Computed values

Q: What does DFT (r2SCAN) give for LaYO3 [Imma] (-1% biaxial strain in the (100) plane)?
A: The V/N is 15.3 Å³/atom.

Q: What does DFT-PBEsol give for Al2S3 [C2/c]?
A: The electron effective mass m* is 0.38 m₀.

Q: What does DFT (r2SCAN) give for NaInTiF6 [P312]?
A: The theoretical bandgap energy is 2.50 eV.

Task: estimate the DFT-PBEsol result for tetragonal yttrium cobalt nickel silicide (Y2CoNi3Si4) [P-4m2] (+1.5% isotropic strain within the (100) plane).
Answer: unit-cell parameter c 9.644 Å, theoretical density 5.963 g/cm³, mean nearest-neighbor separation 2.434 Å, minimum distance from Y to its nearest neighbors 2.986 Å, distance from Y to its farthest first-shell neighbor 3.139 Å and strain perpendicular to the (100) plane -1.067 %

Q: What does DFT-PBEsol give for Ti5Nb4Ir [P4/mmm]?
A: The ΔEf is -0.15 eV per atom.

Q: What does rigid-ion Morse (force field) give for TiO2 [P3121]?
A: The V/N is 19.2 Å³/atom.
In the lab, TiO2 (P42/mnm) shows a volume of 10.40 Å³/atom (diffraction).

Q: What does DFT-PBEsol give for hexagonal rubidium thallium scandium selenide (RbTlSc2Se4) [P-6m2] (constrained to the RbTlSc2S4 lattice)?
A: The C33 is 139.5 GPa, the C44 is 50.38 GPa, the ν_VRH is 0.294, the vL (polycrystal) is 4.449 km s⁻¹, the isotropic aggregate VS is 2.402 km s⁻¹ and the Debye temperature ΘD from the average sound velocity is 281.6 K.

Task: estimate the hybrid DFT (HSE06) result for FeSi2 [Cmce] (-1% biaxial strain in the (010) plane).
Answer: unit cell dimension a 9.680 Å, b-axis lattice constant 7.692 Å, unit-cell parameter c 7.650 Å, theoretical density 5.225 g/cm³, mean nearest-neighbor separation 2.288 Å and minimum distance from Fe to its nearest neighbors 2.286 Å
In experiments on FeSi2 (Cmce), a = 9.863, b = 7.791, c = 7.833 Å (diffraction, on the paper's own axes). In experiments on unstrained FeSi2 (β, Cmce), the density is 4.94 g/cm³ (X-ray).